CdI2-type titanium dichloride (P-3m1)
functional: r²SCAN
remark: it relaxed far from the starting structure
formation energy from the elements: -1.79 eV per atom
measured: formation enthalpy -123.2 kcal/mol (CdI2 type, 298 K)

chalcopyrite copper gallium sulfide (I-42d)
functional: PBE+D3
formation energy from the elements: -0.59 eV per atom

xenotime YPO4 (I41/amd)
functional: BEEF-vdW
formation energy from the elements: -3.04 eV per atom

NaCl-type lithium bromide
functional: r2SCAN0
formation energy from the elements: -1.81 eV per atom
measured: formation enthalpy -83.9 kcal/mol (NaCl type, 298 K)

PbSiO3 (P2/c)
functional: r2SCAN0
formation energy from the elements: -2.40 eV per atom
measured: formation enthalpy -273.83 kcal/mol (alamosite)

pyrite-type nickel disulfide (Pa-3)
functional: r2SCAN+D4
formation energy from the elements: -0.46 eV per atom
measured: formation enthalpy -140 kJ/mol, or -0.49 eV/atom (298 K)

KYbSiS4 (P2_1)
functional: HSE06, corrected for spin-orbit coupling
formation energy from the elements: -1.46 eV per atom

rock-salt AgF (Fm-3m)
functional: B3LYP
formation energy from the elements: -1.20 eV per atom
measured: formation enthalpy -48.5 kcal/mol (NaCl type, 298 K)

spinel mercury chromium selenide
functional: r2SCAN0
formation energy from the elements: -0.84 eV per atom

nickel orthoborate kotoite
functional: revPBE+D3
remark: D3 may have made this false
formation energy from the elements: -1.34 eV per atom

cobalt titanate (R-3)
functional: PET-OMATPES (a learned potential that was trained on r2SCAN), at its own relaxed structure and not DFT's
formation energy from the elements: -2.42 eV per atom
measured: formation enthalpy -1208 kJ/mol (298 K, Kubaschewski's thermochemical tables)

Fe4O5 (Cmcm)
functional: PBE+U
formation energy from the elements: -1.53 eV per atom